Relaxed structures from a DFT study of Ni on C's site in Si2CN4 (Aea2)

They can include metastable forms and reference structures, such as a clean host or a free molecule. Learned potentials proposed many of the starting structures, and made any amorphous part.

A periodic cell (C11N48NiSi24, charge +1, net moment 1 μB), relaxed in DD-RSH-CAM with forces of up to 0.14 eV/Å left:
84
Lattice="10.9346 0 0 5.4673 -6.963 -7.2743 5.4673 6.963 -7.2743" pbc="T T T"
C 16.408 0.001 -14.349
Ni 10.193 -0.051 -13.158
N 19.61 -1.103 -12.071
C 13.659 0.018 -11.96
N 13.4 1.184 -12.006
N 13.884 -1.149 -11.886
C 19.122 0.007 -11.922
N 18.841 1.152 -11.851
Si 13.167 -4.176 -9.7
Si 7.696 -4.127 -9.69
Si 10.447 -2.839 -9.712
Si 15.864 -2.816 -9.704
Si 11.445 2.825 -9.718
Si 16.945 2.786 -9.717
Si 14.201 4.114 -9.692
Si 8.717 4.155 -9.693
N 11.088 1.177 -9.564
N 10.782 -1.189 -9.534
N 16.21 -1.196 -9.45
C 10.942 -0.007 -9.547
C 16.445 -0.029 -9.512
N 16.697 1.13 -9.541
N 12.941 3.193 -8.952
N 15.674 3.622 -8.953
N 11.666 -3.776 -8.942
N 17.119 -3.731 -8.926
N 8.941 -3.198 -8.945
N 14.383 -3.221 -8.934
N 7.492 3.211 -8.945
N 10.222 3.762 -8.945
Si 11.487 -4.16 -7.278
Si 6.06 -3.881 -7.254
Si 8.812 -2.776 -7.287
Si 14.174 -2.801 -7.287
Si 7.707 2.805 -7.286
Si 13.086 2.785 -7.291
Si 15.87 3.947 -7.285
Si 10.394 4.156 -7.279
N 8.473 -1.151 -7.081
N 13.729 -1.208 -7.06
C 8.333 0.03 -7.115
C 13.559 -0.03 -7.108
N 13.369 1.14 -7.115
N 8.207 1.211 -7.114
N 10.759 5.788 -7.06
N 11.13 -5.786 -7.037
N 16.038 5.584 -7.008
N 5.569 -5.473 -6.645
N 13.007 -3.816 -6.518
N 7.551 -3.657 -6.511
N 10.286 -3.187 -6.516
N 15.707 -3.055 -6.516
N 6.185 3.03 -6.527
N 11.612 3.208 -6.512
N 14.359 3.622 -6.5
N 8.886 3.804 -6.518
Si 7.679 -4.11 -4.856
Si 14.248 4.091 -4.868
Si 13.112 -4.111 -4.842
Si 4.922 -2.776 -4.819
Si 10.407 -2.79 -4.847
Si 6.046 2.772 -4.841
Si 11.473 2.835 -4.844
Si 8.738 4.164 -4.848
N 10.73 -1.149 -4.626
C 10.959 0.021 -4.628
N 11.193 1.191 -4.589
N 5.221 -1.164 -4.523
C 5.48 -0.002 -4.541
N 5.736 1.156 -4.503
N 6.16 -3.746 -4.115
N 11.63 -3.74 -4.096
N 3.432 -3.231 -4.085
N 8.911 -3.206 -4.091
N 7.53 3.206 -4.086
N 12.967 3.283 -4.069
N 4.802 3.723 -4.102
N 10.24 3.769 -4.091
N 2.904 -1.165 -2.23
N 8.414 -1.204 -2.217
C 2.722 0.012 -2.243
C 8.24 -0.026 -2.23
N 2.537 1.192 -2.215
N 8.067 1.156 -2.197

A periodic cell (C11N48NiSi24, charge +1, net moment 5 μB), relaxed in DD-RSH-CAM:
84
Lattice="10.9346 0 0 5.4673 -6.963 -7.2743 5.4673 6.963 -7.2743" pbc="T T T"
C 16.407 -0.001 -14.349
Ni 10.159 -0.013 -13.161
N 19.603 -1.109 -12.062
C 13.658 0.015 -11.957
N 13.4 1.182 -12.003
N 13.883 -1.151 -11.882
C 19.123 0.003 -11.918
N 18.857 1.154 -11.859
Si 13.167 -4.175 -9.699
Si 7.697 -4.127 -9.692
Si 10.447 -2.84 -9.709
Si 15.865 -2.815 -9.707
Si 11.448 2.824 -9.715
Si 16.945 2.792 -9.708
Si 14.201 4.117 -9.691
Si 8.718 4.157 -9.691
N 11.086 1.176 -9.563
N 10.783 -1.19 -9.53
N 16.205 -1.191 -9.452
C 10.941 -0.008 -9.544
C 16.441 -0.024 -9.511
N 16.694 1.135 -9.538
N 11.666 -3.778 -8.938
N 17.121 -3.732 -8.933
N 8.94 -3.197 -8.944
N 14.385 -3.221 -8.933
N 7.495 3.215 -8.94
N 12.944 3.192 -8.949
N 15.679 3.641 -8.948
N 10.224 3.763 -8.945
Si 11.487 -4.162 -7.273
Si 6.06 -3.902 -7.26
Si 8.811 -2.775 -7.286
Si 14.177 -2.805 -7.284
Si 7.703 2.808 -7.281
Si 13.092 2.784 -7.287
Si 15.868 3.979 -7.281
Si 10.395 4.154 -7.278
N 8.474 -1.151 -7.081
N 13.744 -1.209 -7.056
C 8.323 0.029 -7.111
C 13.57 -0.031 -7.103
N 13.377 1.139 -7.11
N 8.186 1.208 -7.106
N 10.76 5.786 -7.061
N 11.128 -5.788 -7.035
N 16.038 5.614 -6.997
N 5.618 -5.536 -6.726
N 13.006 -3.813 -6.515
N 7.55 -3.659 -6.51
N 10.286 -3.189 -6.514
N 15.703 -3.088 -6.511
N 6.181 3.055 -6.528
N 11.614 3.204 -6.514
N 14.361 3.631 -6.501
N 8.887 3.804 -6.519
Si 7.68 -4.113 -4.854
Si 14.246 4.087 -4.868
Si 13.113 -4.108 -4.84
Si 4.922 -2.78 -4.821
Si 10.407 -2.793 -4.845
Si 6.043 2.777 -4.844
Si 11.471 2.832 -4.846
Si 8.738 4.163 -4.848
N 10.732 -1.152 -4.624
C 5.48 -0.002 -4.557
C 10.958 0.018 -4.628
N 11.189 1.188 -4.591
N 5.223 -1.165 -4.538
N 5.733 1.157 -4.522
N 6.158 -3.751 -4.114
N 11.631 -3.743 -4.09
N 3.432 -3.23 -4.083
N 8.912 -3.208 -4.089
N 7.526 3.208 -4.085
N 12.965 3.28 -4.071
N 4.799 3.725 -4.099
N 10.241 3.771 -4.093
N 2.908 -1.163 -2.23
N 8.407 -1.203 -2.217
C 2.722 0.013 -2.24
C 8.234 -0.026 -2.228
N 2.535 1.193 -2.211
N 8.061 1.156 -2.193

A periodic cell (C11N48NiSi24, net moment 2 μB), relaxed in DD-RSH-CAM with forces of up to 0.20 eV/Å left:
84
Lattice="10.9346 0 0 5.4673 -6.963 -7.2743 5.4673 6.963 -7.2743" pbc="T T T"
C 16.392 0.008 -14.35
Ni 21.024 -0.138 -13.652
N 19.663 -1.069 -12.192
C 19.172 0.028 -11.965
N 13.881 -1.154 -11.88
C 13.669 0.019 -11.915
N 13.464 1.194 -11.896
N 18.809 1.142 -11.831
Si 13.172 -4.151 -9.684
Si 7.689 -4.113 -9.695
Si 10.437 -2.825 -9.702
Si 15.883 -2.823 -9.694
Si 11.443 2.836 -9.705
Si 16.939 2.8 -9.71
Si 14.198 4.13 -9.684
Si 8.703 4.157 -9.683
N 10.753 -1.172 -9.529
N 16.217 -1.185 -9.489
C 10.933 0.008 -9.534
C 16.428 -0.015 -9.524
N 11.1 1.187 -9.514
N 16.65 1.152 -9.526
N 15.673 3.649 -8.95
N 11.666 -3.756 -8.929
N 17.134 -3.721 -8.931
N 8.94 -3.204 -8.936
N 14.388 -3.202 -8.922
N 7.489 3.199 -8.925
N 12.939 3.215 -8.942
N 10.212 3.771 -8.932
Si 11.484 -4.147 -7.265
Si 8.768 -2.817 -7.271
Si 14.188 -2.792 -7.266
Si 7.707 2.776 -7.268
Si 13.106 2.804 -7.285
Si 15.928 3.947 -7.279
Si 10.384 4.158 -7.266
Si 5.984 -4.028 -7.241
N 11.12 -5.78 -7.054
N 8.415 -1.19 -7.055
N 13.685 -1.199 -7.079
C 8.316 -0.005 -7.112
C 13.552 -0.017 -7.109
N 8.233 1.18 -7.133
N 13.396 1.161 -7.1
N 5.656 5.467 -7.06
N 10.743 5.794 -7.05
N 5.314 -5.481 -6.781
N 13 -3.801 -6.505
N 7.527 -3.727 -6.518
N 10.269 -3.191 -6.508
N 15.712 -3.004 -6.509
N 6.173 2.934 -6.504
N 11.625 3.228 -6.511
N 14.383 3.656 -6.519
N 8.885 3.781 -6.506
Si 7.657 -4.129 -4.855
Si 14.265 4.124 -4.887
Si 13.109 -4.121 -4.833
Si 4.915 -2.785 -4.819
Si 10.388 -2.782 -4.842
Si 6.041 2.749 -4.813
Si 11.482 2.854 -4.843
Si 8.734 4.167 -4.841
N 10.716 -1.134 -4.634
C 10.969 0.032 -4.637
N 11.226 1.198 -4.603
N 5.183 -1.163 -4.468
C 5.462 -0.009 -4.47
N 5.738 1.147 -4.404
N 6.16 -3.727 -4.089
N 11.622 -3.728 -4.09
N 3.424 -3.241 -4.071
N 8.886 -3.177 -4.088
N 7.525 3.211 -4.071
N 12.978 3.32 -4.082
N 4.805 3.734 -4.096
N 10.237 3.764 -4.088
C 2.715 0.016 -2.258
N 2.545 1.198 -2.264
N 2.896 -1.162 -2.234
C 8.249 -0.006 -2.192
N 8.048 1.168 -2.2
N 8.456 -1.181 -2.123

A periodic cell (C11N48NiSi24, charge -1, net moment 1 μB), relaxed in DD-RSH-CAM with forces of up to 0.14 eV/Å left:
84
Lattice="10.9346 0 0 5.4673 -6.963 -7.2743 5.4673 6.963 -7.2743" pbc="T T T"
C 16.405 0.025 -14.356
Ni 10.568 -0.185 -13.825
N 13.843 -1.12 -11.902
C 13.696 0.064 -11.941
N 13.538 1.245 -11.948
C 19.049 -0.032 -11.79
N 18.917 1.166 -11.826
N 19.181 -1.208 -11.709
Si 7.738 -4.033 -9.76
Si 13.202 -4.155 -9.694
Si 10.473 -2.832 -9.735
Si 15.904 -2.749 -9.706
Si 11.437 2.826 -9.746
Si 16.953 2.874 -9.678
Si 8.74 4.214 -9.71
N 10.855 -1.18 -9.563
C 10.921 0.009 -9.616
N 10.981 1.202 -9.65
Si 14.183 4.116 -9.65
N 16.098 -1.086 -9.463
C 16.387 0.067 -9.478
N 16.66 1.226 -9.448
N 17.202 -3.581 -8.958
N 12.944 3.118 -8.958
N 10.242 3.801 -8.955
N 11.706 -3.749 -8.925
N 8.99 -3.168 -8.936
N 14.431 -3.229 -8.932
N 7.513 3.286 -8.935
N 15.69 3.744 -8.89
Si 11.51 -4.135 -7.261
Si 6.096 -3.964 -7.292
Si 14.225 -2.865 -7.269
Si 8.843 -2.743 -7.288
N 12.848 0.886 -7.337
Si 12.991 2.573 -7.308
Si 7.72 2.851 -7.285
Si 10.409 4.172 -7.281
C 13.344 -0.183 -7.191
N 8.26 1.26 -7.162
Si 15.711 3.782 -7.161
N 8.541 -1.1 -7.095
C 8.391 0.079 -7.146
N 10.787 5.808 -7.072
N 11.081 -5.755 -7.05
N 5.704 -5.546 -6.97
N 13.808 -1.264 -7.015
N 13.027 -3.84 -6.502
N 7.587 -3.604 -6.509
N 10.321 -3.143 -6.496
N 15.743 -3.112 -6.519
N 6.21 3.031 -6.518
N 14.334 3.05 -6.454
N 11.589 3.199 -6.523
N 8.892 3.856 -6.521
N 15.4 5.159 -6.276
Si 14.377 4.221 -5.062
Si 7.71 -4.071 -4.864
Si 13.153 -4.171 -4.816
Si 4.941 -2.789 -4.847
Si 10.437 -2.752 -4.821
Si 6.076 2.777 -4.82
Si 11.531 2.897 -4.828
Si 8.762 4.204 -4.845
N 5.234 -1.16 -4.575
N 10.758 -1.108 -4.597
C 5.544 -0.012 -4.571
C 10.951 0.074 -4.605
N 11.137 1.248 -4.567
N 5.866 1.129 -4.511
N 6.198 -3.706 -4.115
N 11.657 -3.707 -4.068
N 3.448 -3.199 -4.089
N 8.934 -3.159 -4.059
N 7.575 3.219 -4.08
N 13.034 3.278 -4.131
N 4.817 3.659 -4.072
N 10.277 3.851 -4.1
N 2.938 -1.102 -2.246
C 8.197 -0.026 -2.197
C 2.745 0.082 -2.249
N 8.062 1.159 -2.203
N 2.544 1.255 -2.203
N 8.328 -1.211 -2.144

A periodic cell (C11N48NiSi24, charge -1, net moment 3 μB), relaxed in DD-RSH-CAM with forces of up to 0.15 eV/Å left:
84
Lattice="10.9346 0 0 5.4673 -6.963 -7.2743 5.4673 6.963 -7.2743" pbc="T T T"
C 16.41 0.023 -14.354
Ni 10.434 -0.151 -13.852
N 13.532 1.244 -11.952
N 13.849 -1.12 -11.905
C 13.694 0.063 -11.946
C 19.06 -0.031 -11.776
N 18.951 1.171 -11.836
N 19.185 -1.206 -11.686
Si 7.742 -4.032 -9.758
Si 13.203 -4.152 -9.692
Si 10.475 -2.83 -9.733
Si 15.909 -2.75 -9.704
N 10.983 1.202 -9.655
Si 11.44 2.826 -9.745
Si 16.958 2.873 -9.674
Si 14.186 4.114 -9.651
Si 8.744 4.216 -9.709
N 10.853 -1.178 -9.555
C 10.922 0.01 -9.614
N 16.103 -1.088 -9.463
C 16.393 0.066 -9.478
N 16.67 1.224 -9.448
N 17.204 -3.588 -8.957
N 12.948 3.12 -8.957
N 10.245 3.802 -8.954
N 11.709 -3.747 -8.924
N 8.993 -3.169 -8.934
N 14.436 -3.228 -8.932
N 7.517 3.29 -8.934
N 15.694 3.747 -8.89
Si 11.512 -4.135 -7.261
Si 6.087 -3.967 -7.293
Si 14.229 -2.865 -7.266
Si 8.84 -2.747 -7.287
N 12.838 0.879 -7.349
Si 12.996 2.566 -7.309
Si 7.723 2.852 -7.285
Si 10.415 4.17 -7.281
C 13.339 -0.187 -7.197
N 8.25 1.256 -7.155
Si 15.704 3.77 -7.158
N 11.093 -5.758 -7.05
N 8.547 -1.101 -7.093
C 8.389 0.076 -7.141
N 10.787 5.806 -7.068
N 5.645 -5.543 -7.02
N 13.804 -1.266 -7.016
N 13.028 -3.838 -6.5
N 7.582 -3.61 -6.511
N 10.318 -3.151 -6.495
N 15.749 -3.097 -6.515
N 6.217 3.047 -6.513
N 11.596 3.198 -6.522
N 8.899 3.852 -6.52
N 14.34 3.018 -6.446
N 15.364 5.15 -6.283
Si 14.372 4.216 -5.063
Si 7.708 -4.071 -4.865
Si 13.16 -4.167 -4.815
Si 4.946 -2.779 -4.844
Si 10.44 -2.757 -4.822
Si 6.077 2.785 -4.818
Si 11.533 2.893 -4.829
Si 8.768 4.204 -4.845
N 5.242 -1.153 -4.564
N 10.764 -1.113 -4.595
C 5.549 -0.004 -4.565
C 10.956 0.069 -4.606
N 11.142 1.244 -4.57
N 5.869 1.138 -4.51
N 6.198 -3.704 -4.114
N 11.66 -3.712 -4.067
N 3.452 -3.192 -4.088
N 8.936 -3.163 -4.061
N 7.578 3.224 -4.078
N 13.035 3.277 -4.131
N 4.819 3.667 -4.072
N 10.28 3.847 -4.097
N 2.94 -1.1 -2.241
C 8.201 -0.025 -2.201
C 2.746 0.083 -2.248
N 8.058 1.159 -2.204
N 2.542 1.255 -2.205
N 8.341 -1.209 -2.15

A periodic cell (C11N48NiSi24, charge -2, net moment 2 μB), relaxed in DD-RSH-CAM:
84
Lattice="10.9346 0 0 5.4673 -6.963 -7.2743 5.4673 6.963 -7.2743" pbc="T T T"
C 16.406 0.032 -14.354
Ni 10.461 -0.15 -13.865
N 13.845 -1.109 -11.897
C 13.697 0.077 -11.928
N 13.563 1.259 -11.896
N 18.864 1.167 -11.817
C 19.076 -0.017 -11.709
N 19.278 -1.176 -11.564
Si 7.73 -4.023 -9.758
Si 13.198 -4.151 -9.693
Si 10.466 -2.821 -9.729
Si 15.919 -2.769 -9.683
N 10.959 1.207 -9.667
Si 11.436 2.831 -9.744
Si 16.949 2.877 -9.674
Si 14.178 4.109 -9.652
Si 8.742 4.224 -9.716
C 10.922 0.014 -9.615
N 10.879 -1.175 -9.537
N 16.115 -1.093 -9.46
C 16.403 0.061 -9.472
N 16.678 1.222 -9.439
N 17.192 -3.63 -8.956
N 10.24 3.805 -8.951
N 11.701 -3.747 -8.927
N 8.982 -3.153 -8.932
N 14.427 -3.229 -8.931
N 12.944 3.109 -8.949
N 7.511 3.3 -8.935
N 15.68 3.739 -8.887
N 12.797 0.853 -7.36
Si 6.082 -4.159 -7.278
Si 11.499 -4.12 -7.261
Si 14.253 -2.881 -7.257
Si 8.811 -2.74 -7.28
Si 13.001 2.542 -7.3
Si 7.713 2.882 -7.281
Si 10.419 4.175 -7.28
C 13.327 -0.203 -7.2
Si 15.667 3.782 -7.153
N 11.062 -5.745 -7.053
N 8.552 -1.076 -7.104
C 8.377 0.098 -7.144
N 8.224 1.279 -7.149
N 10.813 5.81 -7.066
N 5.911 -5.72 -7.032
N 13.823 -1.267 -7.015
N 13.017 -3.834 -6.5
N 7.57 -3.585 -6.5
N 10.31 -3.13 -6.496
N 15.763 -3.133 -6.533
N 6.208 3.099 -6.512
N 11.6 3.2 -6.524
N 8.902 3.869 -6.514
N 14.356 2.947 -6.429
N 15.242 5.158 -6.318
Si 14.37 4.232 -5.056
Si 7.699 -4.068 -4.878
Si 4.948 -2.797 -4.877
Si 13.153 -4.167 -4.814
Si 10.429 -2.746 -4.819
Si 6.074 2.791 -4.825
Si 11.531 2.911 -4.828
Si 8.766 4.22 -4.834
N 5.216 -1.152 -4.588
N 10.761 -1.099 -4.595
C 5.538 -0.007 -4.599
C 10.957 0.083 -4.604
N 5.876 1.133 -4.555
N 11.147 1.257 -4.572
N 6.2 -3.689 -4.103
N 11.653 -3.696 -4.065
N 3.455 -3.2 -4.091
N 8.929 -3.152 -4.061
N 7.573 3.231 -4.079
N 13.024 3.323 -4.134
N 4.822 3.675 -4.072
N 10.278 3.855 -4.092
N 2.96 -1.094 -2.25
C 2.784 0.094 -2.295
N 2.628 1.269 -2.322
N 8.312 -1.214 -2.162
C 8.184 -0.028 -2.206
N 8.042 1.156 -2.213

A periodic cell (C11N48NiSi24, charge -3, net moment 1 μB), relaxed in DD-RSH-CAM:
84
Lattice="10.9346 0 0 5.4673 -6.963 -7.2743 5.4673 6.963 -7.2743" pbc="T T T"
C 16.404 0.029 -14.353
Ni 10.528 -0.227 -13.915
N 13.857 -1.107 -11.887
C 13.702 0.08 -11.923
N 13.59 1.263 -11.875
N 18.828 1.165 -11.768
C 19.101 -0.009 -11.649
N 19.314 -1.159 -11.461
Si 7.726 -4.018 -9.759
Si 13.189 -4.159 -9.695
Si 10.465 -2.815 -9.725
Si 15.922 -2.784 -9.677
N 10.947 1.207 -9.661
Si 11.435 2.828 -9.746
Si 16.938 2.878 -9.669
Si 14.169 4.102 -9.657
Si 8.741 4.228 -9.715
C 10.921 0.014 -9.611
N 10.893 -1.175 -9.517
N 16.114 -1.102 -9.455
C 16.399 0.054 -9.468
N 16.672 1.216 -9.435
N 17.19 -3.649 -8.953
N 11.696 -3.749 -8.921
N 14.423 -3.242 -8.935
N 8.981 -3.15 -8.928
N 12.94 3.099 -8.946
N 7.505 3.306 -8.937
N 15.663 3.727 -8.891
N 10.239 3.801 -8.947
N 12.758 0.831 -7.369
Si 6.099 -4.213 -7.254
Si 11.502 -4.123 -7.254
Si 14.252 -2.899 -7.257
Si 8.817 -2.721 -7.278
Si 13.015 2.521 -7.295
Si 7.691 2.909 -7.278
Si 10.42 4.171 -7.277
C 13.297 -0.222 -7.214
C 8.381 0.123 -7.151
N 11.055 -5.748 -7.057
N 8.6 -1.045 -7.133
N 8.185 1.297 -7.135
Si 15.625 3.803 -7.147
N 10.81 5.808 -7.063
N 13.798 -1.285 -7.033
N 6.057 -5.747 -6.92
N 13.016 -3.845 -6.492
N 7.57 -3.527 -6.492
N 10.317 -3.124 -6.496
N 15.759 -3.136 -6.538
N 6.196 3.138 -6.509
N 11.603 3.195 -6.524
N 8.904 3.865 -6.511
N 14.381 2.857 -6.424
N 15.099 5.156 -6.344
Si 14.36 4.259 -5.049
Si 7.683 -4.081 -4.896
Si 4.947 -2.803 -4.885
Si 13.152 -4.183 -4.804
Si 10.421 -2.751 -4.814
Si 6.055 2.806 -4.832
Si 11.528 2.916 -4.828
Si 8.756 4.224 -4.834
N 5.224 -1.151 -4.609
N 10.746 -1.096 -4.599
C 5.532 -0.002 -4.616
C 10.954 0.083 -4.604
N 5.858 1.142 -4.569
N 11.156 1.256 -4.574
N 6.199 -3.679 -4.096
N 11.65 -3.691 -4.06
N 3.451 -3.195 -4.091
N 8.921 -3.162 -4.066
N 7.564 3.227 -4.081
N 13.014 3.345 -4.135
N 4.816 3.686 -4.064
N 10.267 3.849 -4.09
N 2.653 1.274 -2.369
C 2.796 0.099 -2.309
N 8.279 -1.223 -2.197
N 2.975 -1.089 -2.248
C 8.166 -0.037 -2.217
N 8.018 1.148 -2.225
